crystal  symmetry  system  method  remark  result  measured
A15 Zr₃Au  -  -  r²SCAN  without LO-TO splitting  ω_max(Γ) 236 cm-1  -
YNb₂Ge₂  No. 139  -  HSE06  -  formation enthalpy -0.74 eV per atom  -
Ti₂W₂C₃  No. 139  -  HSE06  -  calculated electronic band gap 0.00 eV  -
Ca2SSe  R-3m  -  WC  -  cell volume per atom 23.9 Å³ per atom  -
hexagonal tungsten carbide  No. 187  -  vdW-DF3-opt2  -  cell volume per atom 10.4 Å³ per atom  volume 10.38 Å³/atom (300 K, diffraction)
CsInBr₃  No. 44  -  r²SCAN  -  low-frequency dielectric constant 5.1  -
Mg₅Pd  No. 123  -  MS-B86bl  -  density of states N(E) averaged over approximately EF ± 0.2 eV 0.345 states/eV per atom  -
Ag₂HfBr₅Cl  No. 8  -  r²SCAN+D3(BJ)  -  max. Γ phonon freq. (computed cell) 281.2 cm-1; formation energy referenced to the P-31m phases of Ag₂HfCl₆ and Ag₂HfBr₆ -0.477 meV/atom  -
AuIn₃As₂Te₂  No. 115  -  GGA-PBEsol  -  lowest optical phonon frequency at Γ (imaginary shown as negative) 20.35 cm-1  -
Ag3PdAl3  I4mm  -  r²SCAN  -  density of states N(E) averaged over approximately EF ± 0.4 eV 0.264 states/eV per atom; max. Γ phonon freq. (computed cell) 312.8 cm-1  -
BeCdSeTe  Pmm2  +1.5% biaxial strain in the (100) plane, other dimensions held  HISS  -  lowest optical phonon frequency at Γ (imaginary shown as negative) 72.42 cm-1  -
CdHg3S4  I-42m  -  r²SCAN  -  calculated minimum vertical band gap 0.215 eV  -
CuHg₂AlSe₄  No. 121  -  GGA-PBEsol  -  cell volume per atom 24.8 Å³ per atom  -
YAlO3  P3m1  -1% biaxial strain in the (0001) plane  GAM  -  calculated minimum vertical band gap 3.044 eV  -
Ca₂PbBr₆  No. 12  -  GW (G₀W₀@PBE)  -  calculated electronic band gap 4.97 eV  -
MgHg₄SeTe₄  No. 44  -  LDA  -  cell volume per atom 32.4 Å³ per atom  -